Formula & Symmetry & Case & Functional & Remark & Atomic volume [A^3/atom] & expt. \\
\hline
In4PAs3 & Cmmm & - & DFT-LDA & - & 22 & - \\
MgZn$_{2}$O$_{3}$ & P-3m1, trigonal & at 6 GPa & PBE+D4 & - & 9 & - \\
WC-type niobium mononitride & - & - & GGA-PBEsol & - & 11 & volume 10.44 Å³/atom (diffraction) \\
Co3Pd2 & C2/m & - & GGA-PBEsol & - & 12 & - \\
Mg$_{2}$SnGeO$_{6}$ & R3, rhombohedral & - & GGA-PBE & - & 11 & - \\
ordered W$_{0.5}$Mo$_{0.5}$S$_{2}$ & P-3m1, trigonal & -3% biaxial strain in the (0001) plane & GFN1-xTB (tight binding) & doubtful: it relaxed to a cell whose proportions differ from the given one's by over 8% & 16 & - \\
InGaAl2AsSb3 & No. 6 & [010] axis strained uniaxially by -2% & r²SCAN & - & 29 & - \\
YScBN$_{3}$ & Pm, monoclinic & - & r²SCAN & - & 13 & - \\
cesium strontium iodide & Pm-3m, cubic & - & PET-OMat-S (machine-learned potential) & - & 54 & - \\
rock-salt AgF & Fm-3m & +0.75% biaxial strain in the (001) plane & GGA-PBE & - & 16 & unstrained AgF (Fm-3m): volume 14.89 Å³/atom (diffraction) \\
CaCuHfO$_{4}$ & I4mm, tetragonal & - & GGA-PBEsol & - & 11 & - \\
PbGe$_{5}$C$_{2}$ & P3m1, trigonal & at 1 GPa & rev-vdW-DF2 & - & 19 & - \\
TiMoAl$_{2}$ & Pmmm, orthorhombic & at 3 GPa & GGA-PBEsol & - & 15 & - \\
hexagonal delafossite ScCuO$_{2}$ & - & - & r²SCAN & - & 13 & volume 12.79 Å³/atom (250 K, diffraction) \\
Sr$_{2}$BiNbO$_{6}$ & P4/mmm, tetragonal & - & MACE-MPA-0 (machine-learned potential) & - & 16 & - \\
CdSn$_{3}$O$_{4}$ & P4mm, tetragonal & - & rev-vdW-DF2 & - & 18 & - \\
Zr$_{2}$Sn$_{2}$S$_{7}$Se & P3m1, trigonal & at 2 GPa & PET-OMat-S+D3(BJ) (machine-learned potential) & - & 22 & - \\
Cs2Cd2Cl3I3 & P-4m2 & - & PET-OMAD-S (machine-learned potential) & - & 35 & - \\
h-boron nitride & - & +2.4% uniaxial strain along [1-100] & DFT-LDA & - & 9 & unstrained BN (P63/mmc): volume 9.04 Å³/atom (diffraction) \\
Co$_{2}$AgCu & R3m, rhombohedral & +2% biaxial strain in the (0001) plane & EAM (force field) & - & 13 & - \\
InGaTe2 & I222 & - & r²SCAN & - & 31 & - \\
PbHgS$_{2}$ & P3m1, trigonal & - & rev-vdW-DF2 & - & 29 & - \\
B2 CuZn & - & - & r²SCAN & - & 13 & volume 12.77 Å³/atom (diffraction) \\
hexagonal silver(I) oxide & P-3m1, trigonal & +1.5% biaxial strain in the (0001) plane & GGA-PBEsol & - & 14 & unstrained Ag2O (Pn-3m): volume 17.50 Å³/atom (diffraction) \\
TeMoO6 & P4/mmm & at 2.5 GPa & PBE+U & - & 14 & - \\
WMoSe2Te2 & P-6m2 & -2.25% biaxial strain in the (0001) plane & optB88-vdW & - & 23 & - \\
Ga$_{2}$AlP$_{2}$As & P3m1, trigonal & - & MACE-MPA-0 (machine-learned potential) & - & 22 & - \\
LiNbNCl & P-6m2, hexagonal & - & GGA-PBEsol & - & 13 & - \\
Y$_{6}$InAlN$_{8}$ & C2/m, monoclinic & +0.75% uniaxial strain along [100] & PET-OMAD-S (machine-learned potential) & - & 13 & - \\
yttrium monosilicide & Pm-3m, cubic & - & GGA-PBE & - & 22 & - \\
WVP$_{2}$I$_{2}$ & P-6m2, hexagonal & - & DFT-LDA & - & 20 & - \\
ZrCo$_{6}$Ge$_{6}$ & P6/mmm, hexagonal & - & GGA-PBE & - & 13 & volume 13.32 Å³/atom (diffraction) \\